DFT results

chalcopyrite silver aluminum telluride by PBEsol -> volume per atom 29.9 Å³/atom [expt.: volume = 29.31 Å³/atom (diffraction)]
orthorhombic WMoSTe3 in Imm2 by optB88-vdW -> volume per atom 25.2 Å³/atom
cubic zinc selenide in Fm-3m by r2SCAN -> volume per atom 18.8 Å³/atom [expt.: ZnSe (F-43m): volume = 22.55 Å³/atom (diffraction)]
monoclinic Sn2S3Se in Cm by PBE+D3(BJ) -> volume per atom 23.3 Å³/atom